Formula; Symmetry; experiment; Functional; Remark; Highest zone-center phonon [cm-1]
Cs₂Pt₃S₄; Fmmm; -; r2SCAN+rVV10; without LO-TO splitting; 392
potassium tetrafluoroaluminate (KAlF₄); P4/mbm; -; r2SCAN meta-GGA; "has imaginary modes; without LO-TO splitting"; 665
cubic rubidium hexafluoromanganate(IV); -; highest zone-centre phonon 630 cm⁻¹ (powder, infrared absorption in Nujol mull); r2SCAN+U; without LO-TO splitting; 623
CuWO₃F₂; P2₁/m; -; PBEsol+U; without LO-TO splitting; 1005